Simulation summary

SrAl2HfO6 (space group P4/mmm) / PBE (remark: doubtful) / hole mass (harmonic mean over directions): 0.842 m_e
ZrNBr, two-dimensional structure / WC / theoretical smallest direct gap: 1.768 eV
L12 TiAl₃ / PBE / transverse speed of sound in a polycrystal: 4.533 km/s / elastic Debye temperature: 596.5 K [experiment: TiAl3 (I4/mmm): Debye temperature = 681 K (single crystal, 295 K, from elastic constants, ultrasonic velocities)]
Na₆S₂HCl (space group C2) / PBE+D4 / electron effective mass: 0.50 m_e
In2GaAlN4 (space group Pm) / PBE+D3(BJ) (remark: doubtful: it includes the strain energy of another functional's geometry) / formation energy: -0.49 eV/atom
Pb3HfZrO7 (space group I4mm) / LAK / theoretical smallest direct gap: 2.408 eV
Ca4Sc2Mn2O11 (space group P4/mmm) / r2SCAN (remark: not the ground state) / magnetic moment: 0.32 μB/atom
4H-ZnS (space group P6₃mc) / PBE / volume: 20.2 Å³/atom [experiment: volume = 19.81 Å³/atom (4-layer polytype, diffraction)]
Co₂NiCu (space group R3m) / EAM (force field) / lowest optical phonon at the zone centre (negative if imaginary): 90.86 cm⁻¹
bcc Mo / PBE / density of states within about 0.2 eV of the Fermi level: 0.629 states/eV per atom / mean Fermi velocity: 7.726 10⁵ m/s / shear modulus (Hill average): 116.7 GPa / Young's modulus (Hill average): 304.4 GPa / elastic constant C11: 458.7 GPa / elastic constant C12: 159.5 GPa [experiment: shear modulus = 125 GPa (polycrystal, 293 K), Young's modulus = 320 GPa (bcc, 293 K), C11 = 460 GPa (single crystal, 293 K, ultrasonic), C12 = 176 GPa (bcc, single crystal, 298 K)]
L12 Fe₃Pt (space group Pm3̄m) / r2SCAN / density of states within about 0.2 eV of the Fermi level: 0.959 states/eV per atom / mean Fermi velocity: 3.221 10⁵ m/s / spin polarisation near the Fermi level: -73.82 % / largest spin moment on one atom: 2.985 μB [experiment: ordered moment = 2.7 μB (for Fe)]
LaYO₃ (space group P3m1) / PBEsol / volume: 14.6 Å³/atom
In₂AlNSb₂ (space group I4̄m2) / PBEsol / density: 5.597 g/cm³ / mean distance to the nearest neighbour: 2.450 Å / lattice constant a: 4.120 Å / lattice constant c: 17.97 Å / mean distance from the N site to its 4 nearest neighbours: 2.284 Å
HfCoPtSi₂ (space group Cmme), at the lattice parameters of HfCoNiSi₂ / r2SCAN / mean distance to the nearest neighbour: 2.325 Å / mean distance from the Pt site to its 4 nearest neighbours: 2.360 Å
ZnGeN2 (space group Ima2), at 10 GPa / r2SCAN / lattice constant a: 5.467 Å / lattice constant b: 6.743 Å / lattice constant c: 5.179 Å / density: 5.776 g/cm³ / mean distance to the nearest neighbour: 1.826 Å / shortest distance from Zn to its first shell of neighbours: 1.898 Å
Ti₃Nb₃Al₂C₄ (space group P3̄m1) / PW91 / theoretical band gap: 0.00 eV
FeAsS (space group P21/c), +6.75% shear strain between [100] and [010] / PBEsol (remark: doubtful) / hole mass (harmonic mean over directions): 1.575 m_e
Sr₃Si₂Sb₄ (space group C2/c) / r2SCAN / volume: 32.9 Å³/atom
BaCuP (space group P63/mmc), +1% uniaxial strain along [0001] / vdW-DF / volume: 25.4 Å³/atom
FePtNi6 (space group Pmm2), +1% biaxial strain in the (001) plane / LDA / magnetic moment: 0.85 μB/atom
TiNi₆Ge₃Si₃ (space group P6̄m2) / PET-OMat-S (machine-learned potential) / shear modulus (Hill average): 73.65 GPa / Young's modulus (Hill average): 191.1 GPa / elastic constant C11: 224.1 GPa / elastic constant C12: 108.5 GPa / elastic constant C13: 107.6 GPa / elastic constant C33: 343.4 GPa
α-hexacelsian (BaAl₂Si₂O₈) / PBEsol / theoretical smallest direct gap: 5.090 eV
CsLiS2 (space group P3m1) / PBE / density: 2.723 g/cm³ / mean distance to the nearest neighbour: 2.677 Å / lattice constant a: 4.871 Å / lattice constant c: 24.21 Å / mean distance from the Cs site to its 6 nearest neighbours: 3.425 Å
Pb₃Sn₂S₂Se₃ (space group R3m) / PBEsol (remark: without LO-TO splitting) / highest zone-center phonon: 218 cm-1